First-principles data

We ran SevenNet-l3i5 (machine-learned potential) on WMoIrCo in Pmmm, orthorhombic (remark: without LO-TO splitting) and found that its ω_max(Γ) is 194 cm⁻¹.
We ran HSE06 on Sr2HgO3 in I4/mmm, tetragonal and found that its mass density is 7.212 g/cm^3, its mean NN distance is 2.400 Å, its a-axis length is 3.622 Å, its unit-cell edge length c is 14.88 Å and its mean distance d_avg of the 6 nearest atoms from the Hg site is 2.514 Å.
We ran MN15-L on hcp Rh in P63/mmc (at 4 GPa) (remark: doubtful) and found that its ⟨vF⟩ is 3.974 10⁵ m/s.
When Ga2O3 in R-3 is calculated with SCAN+rVV10, the volume is 10.1 A^3/atom. In experiments on Ga2O3 (C2/m), the volume is 10.44 Å³/atom (273 K, diffraction).
When Cs2PbClBr5 in I4mm, tetragonal is calculated with r2SCAN+rVV10, the volume is 34.9 A^3/atom.
When In3Al4P7 in R3m, rhombohedral (uniaxial ε_[1-100] = +3.6%, ε⊥ = 0) is calculated with PBEsol, the theoretical minimum direct energy gap is 1.353 eV.
When Nb3SeS8 in C2/m, monoclinic is calculated with rSCAN (remark: doubtful: it includes the strain energy of another functional's geometry), the formation energy is -0.73 eV/atom.
We ran PBEsol on RbK2ReO4 in I-4 (at 15 GPa) (remark: without LO-TO splitting) and found that its ω_max(Γ) is 912 cm⁻¹.
We ran PBEsol on Na2AgPO4 in I-42m, tetragonal and found that its hole effective mass (harmonic mean over directions) is 1.743 mₑ, its polycrystalline shear modulus in the Voigt-Reuss-Hill approximation is 21.35 GPa, its isotropic Young's modulus in the Voigt–Reuss–Hill (VRH) scheme is 57.84 GPa, its c11 is 94.40 GPa and its c12 is 63.72 GPa.
We ran optB88-vdW+U on infinite-layer CaFeO2 in P4/mmm, tetragonal and found that its N(E) within ~0.2 eV of EF is 0.026 states/eV per atom, its spin polarization P close to the Fermi level is 76.80 % and its max. atomic spin moment ms is 3.719 μ_B.
When Ba2CuNiO4 in C2/m, monoclinic ((001) in-plane biaxial strain of -2%) is calculated with PBEsol+SOC, the max. atomic spin moment ms is 0.463 μ_B and the maximum absolute site-resolved orbital moment m_orb is 0.017 μ_B.
When Cs2KAuF6 in Fm-3m, cubic is calculated with LDA (remark: doubtful: the cells may be in different spin or electronic states, so their differences needn't come from the stated change; without LO-TO splitting), the ω_max(Γ) is 506 cm⁻¹.
We ran PBEsol on Cs2KLaI6 in Fm-3m, cubic and found that its formation energy is -1.68 eV/atom.
When nickel oxide in P42/mmc, tetragonal is calculated with AM05, the volume is 9.6 A^3/atom. In the lab, NiO (Fm-3m) shows a volume of 9.12 Å³/atom (diffraction).
We ran PBEsol+DMFT on Ti2TaAl5 in I4/mmm and found that its largest persistent d-electron local moment in the paramagnet is 0.241 μ_B, its max. instantaneous d moment is 1.655 μ_B and its quasiparticle mass enhancement is 1.153.
When In5NAs4 in Imm2, orthorhombic is calculated with PET-OMat-S (machine-learned potential) (remark: without LO-TO splitting), the ω_max(Γ) is 457 cm⁻¹.
When Hf3Se4Te2 in P3m1 is calculated with optPBE-vdW, the volume is 28.1 A^3/atom.
When TaGeP in P4/nmm, tetragonal is calculated with HSE06, the c33 is 440.7 GPa, the c44 is 101.7 GPa, the Voigt-Reuss-Hill Poisson ratio ν_VRH is 0.221, the isotropic aggregate VP is 5.852 km s⁻¹, the speed of sound (shear waves, polycrystal) is 3.503 km s⁻¹ and the θD from the mean sound velocity is 460.2 K.
We ran PBEsol on Zr3RuAl3Sn2 in P-62m, hexagonal and found that its room-temperature resistivity is 84.6 micro-ohm cm.
When Cu2IrZn in P4/mmm, tetragonal is calculated with PBEsol, the bulk modulus K is 204 GPa.
When ordered Mg0.5Zn0.5PbSe2 in P-42m, tetragonal (at the lattice parameters of MgCd2ZnSe4) is calculated with r2SCAN, the lowest zone-centre optic mode frequency (negative when imaginary) is -48.33 cm⁻¹.
When RbLiTeBr6 in P312, trigonal is calculated with PBEsol, the static relative permittivity is 8.7.
When Y3NbRu4 in P4/mmm, tetragonal is calculated with WC, the theoretical energy gap is 0.00 eV.
When ordered In0.25Ga0.5Al0.25As0.25P0.75 in Cm, monoclinic is calculated with r2SCAN, the volume is 22.2 A^3/atom.
When Sc2TaZn6 in P6/mmm, hexagonal is calculated with PBEsol, the formation energy is -0.24 eV/atom.
When Co2B in I4/mcm (+1.6% biaxial strain in the (001) plane) is calculated with HSE06, the N(E) within ~0.2 eV of EF is 0.259 states/eV per atom, the spin polarization P close to the Fermi level is -10.01 %, the max. atomic spin moment ms is 1.730 μ_B, the total energy per atom referenced to zero strain is 4.055 meV atom⁻¹ and the average of the two in-plane principal stresses (tension taken as positive) is 4.409 GPa. When unstrained Co2B (tetragonal CuAl2-type, I4/mcm) is measured, the ordered moment is 0.8 μB (for Co).
When B3P2Sb in P3m1, trigonal (+1% biaxial strain parallel to (0001), zero out-of-plane strain) is calculated with TASK, the theoretical minimum direct energy gap is 1.805 eV.
We ran EAM (force field) on TiPtAuAg in I-4m2, tetragonal and found that its volume is 16.5 A^3/atom.
We ran MS-PBEl on Cu2CdPbS2Se2 in C2, monoclinic and found that its N(E) within ~0.2 eV of EF is 0.217 states/eV per atom.
When Sr2MnO2Cl2 in I4/mmm is calculated with r2SCAN+rVV10 (remark: without LO-TO splitting), the ω_max(Γ) is 504 cm⁻¹.
We ran r2SCAN+D3(BJ) on Ta2GaC in R-3m and found that its volume is 14.2 A^3/atom.
When SrBi2ZrO6 in R-3, rhombohedral (at the lattice parameters of CaBi2ZrO6) is calculated with PBEsol, the static relative permittivity is 37.1.